DFT results

Germanium replacing gallium (site 2 of 3) in indium gallium nitride InGaN$_{2}$ (Cm, no. 8) (1 out of 9) was studied in PBEsol, where its theoretical widest gap near the Fermi level equals 0.301 eV and its theoretical gap between filled and empty levels equals 0.000 eV. When In0.5Ga0.5N (alloy, wurtzite, P63mc) is measured, the band gap is 1.75 eV (film, 295 K, optical absorption). Within PBE+D3(BJ), a neutral vacancy on the oxygen sublattice (next to 1 Cu and 3 Ga) in copper indium gallium oxide Cu$_{2}$InGaO$_{4}$ (P-3m1, no. 164) (supercell size: 32 atoms) is found to have a theoretical widest gap near the Fermi level of 0.597 eV and a theoretical gap between filled and empty levels of 0.597 eV. Within LDA, arsenic replacing germanium (site 4 of 7) in Ge$_{7}$Si$_{3}$ (Cm, no. 8) (1 out of 21) is found to have a theoretical widest gap near the Fermi level of 0.274 eV and a theoretical gap between filled and empty levels of 0.000 eV. Within PBE+D4, In$_{3}$P$_{2}$As (Imm2, no. 44) is found to have a theoretical widest gap near the Fermi level of 0.208 eV and a theoretical gap between filled and empty levels of 0.208 eV. Within HSE06@PBE, a neutral silicon vacancy (site 4 of 4) in silicon clathrate VIII (supercell size: 46 atoms) is found to have a theoretical widest gap near the Fermi level of 0.918 eV and a theoretical gap between filled and empty levels of 0.918 eV. When undoped Si (cubic, Fd-3m) is measured, the band gap is 1.11 eV. Within HSE06@PBE, Zn$_{3}$CS (R32, no. 155) is found to have a theoretical widest gap near the Fermi level of 2.422 eV and a theoretical gap between filled and empty levels of 2.422 eV. A neutral Sc vacancy in ScCl3 (R-3) (under +1.5% of biaxial strain in the (0001) plane, 32-atom cell) was studied in PBE+D3(BJ), where its theoretical widest gap near the Fermi level equals 2.550 eV and its theoretical gap between filled and empty levels equals 0.899 eV. Within PBE0, the scandium zinc indium oxide ScZnInO$_{4}$ (Imma, no. 74) is found to have a theoretical widest gap near the Fermi level of 4.567 eV and a theoretical gap between filled and empty levels of 4.567 eV. Within HSE03, a neutral vacancy on the arsenic sublattice in xenotime-type lutetium arsenate (supercell size: 48 atoms) is found to have a theoretical widest gap near the Fermi level of 2.171 eV, a theoretical gap between filled and empty levels of 1.576 eV, a net spin moment of the cell of 1 μB and a largest spin moment on one atom of 0.315 μB. SnGe$_{3}$SSe$_{3}$ (Pm, no. 6) was studied in PBE0, where its theoretical widest gap near the Fermi level equals 2.047 eV and its theoretical gap between filled and empty levels equals 2.047 eV. A neutral vacancy on the selenium sublattice (site 3 of 6) in magnesium cadmium selenide MgCd$_{5}$Se$_{6}$ (P3m1, no. 156) (supercell size: 48 atoms) was studied in HSE06@PBE, where its theoretical widest gap near the Fermi level equals 1.813 eV and its theoretical gap between filled and empty levels equals 1.813 eV. Within HSE06, tellurium replacing selenium (site 1 of 3) in ZrHfSSe$_{3}$ (P3m1, no. 156) (1 out of 12) is found to have a theoretical widest gap near the Fermi level of 0.562 eV and a theoretical gap between filled and empty levels of 0.562 eV. Within HSE06@PBE, Ga$_{3}$PO$_{7}$ (R3m, no. 160) is found to have a theoretical widest gap near the Fermi level of 4.843 eV and a theoretical gap between filled and empty levels of 4.843 eV. HfSi$_{2}$N$_{4}$ (Cc, no. 9) was studied in PBE, where its theoretical widest gap near the Fermi level equals 1.887 eV and its theoretical gap between filled and empty levels equals 1.887 eV. Neutral antisite tungsten on the molybdenum sublattice in MoWS$_{2}$Te$_{2}$ (P3m1, no. 156) (supercell size: 24 atoms) was studied in HSE06@PBE, where its theoretical widest gap near the Fermi level equals 0.863 eV and its theoretical gap between filled and empty levels equals 0.863 eV. Within LDA, a S substitutional on Br (SBr) in Ga2AsBr (R3m, no. 160) (14.3% S-doped, at a (0001) biaxial strain of -0.5% (ordered structure's axes)) is found to have a theoretical widest gap near the Fermi level of 1.081 eV and a theoretical gap between filled and empty levels of 0.000 eV.